Calculated properties

When Ca2BiPO6 (Cmc2_1, no. 36) is calculated with DFT-PBEsol, the effective mass of electrons is 0.93 m₀.

We ran DFT-PBEsol on AsTe (Fm-3m, no. 225) (sheared by +3.6% between the [001] and [110] axes) and found that its calculated bandgap energy is 0.00 eV.

When thortveitite-type Sc2Ge2O7 (C2/m) is calculated with LAK (remark: doubtful), the effective mass of electrons is 0.52 m₀.

We ran DD-r2SCANH on NaPbTiBiO6 (F-43m, no. 216) and found that its calculated min. direct gap is 2.718 eV.

When MgPb3Se3Te (Pmm2, no. 25) is calculated with N12 (remark: doubtful: the gap is so narrow that the bands may be inverted), the effective mass of electrons is 0.12 m₀.

When SrCaPd8Sn4 (I422, no. 97) (at the lattice parameters of SrCaNi8Sn4) is calculated with r2SCAN-L, the calculated bandgap energy is 0.00 eV.

We ran DFT-PBEsol on HfNb3N2 (P4mm, no. 99) and found that its D(E) averaged from about 0.2 eV below to about 0.2 eV above EF is 0.645 states/eV per atom, its G_Hill is 108.1 GPa, its Hill-averaged Young's modulus is 278.6 GPa, its C11 is 353.6 GPa, its C12 is 150.3 GPa and its C13 is 143.7 GPa.

We ran MACE-MPA-0 (machine-learned potential) on CoPtCu3Al3 (P4mm, no. 99) and found that its C44 is 101.3 GPa and its Voigt-Reuss-Hill Poisson ratio ν_VRH is 0.358.

When Hg3Zn3Se4Te2 (P3m1, no. 156) (+3% (0001) biaxial strain) is calculated with DFT-r2SCAN, the average volume per atom is 29.0 A^3/atom.

We ran HSE06+D3 on Sr2CaI6 (C2/m, no. 12) and found that its calculated bandgap energy is 4.74 eV.

When Zr4TiC4 (I4/m, no. 87) is calculated with r2SCAN+SOC, the D(E) averaged from about 0.2 eV below to about 0.2 eV above EF is 0.284 states/eV per atom.

When BaMg2Si2O7 (C2/c, no. 15) (+2% uniaxial deformation along [100]) is calculated with r2SCAN+D3(BJ)-ATM+SOC, the hole eff. mass (directional harmonic avg.) is 6.212 m₀, the E_strained − E_unstrained is 1.240 meV/atom and the tension-positive uniaxial stress is 1.470 GPa.

When MnAl2 (P4/mmm, no. 123) (at the lattice parameters of MnGa2) is calculated with DFT (LDA), the calculated bandgap energy is 0.00 eV.

When TiMnCrO6 (P312, no. 149) is calculated with DFT-r2SCAN (remark: not the ground state), the D(E) averaged from about 0.2 eV below to about 0.2 eV above EF is 0.375 states/eV per atom, the DOS spin polarization near EF is 100 % and the largest atomic spin magnetic moment is 2.783 μB.

We ran HSE06@PBE on WSSe (Pm, no. 6) (uniaxial ε_[001] = +2.25%, ε⊥ = 0) and found that its calculated min. direct gap is 1.719 eV. When WSSe (alloy, P63/mmc) is measured, the optical gap is 1.77 eV (1 layer, micro-photoluminescence peak).

We ran PET-MAD-S 1.6 (machine-learned potential) on MgGeTe2 (P4/mmm, no. 123) and found that its B0 is 47 GPa.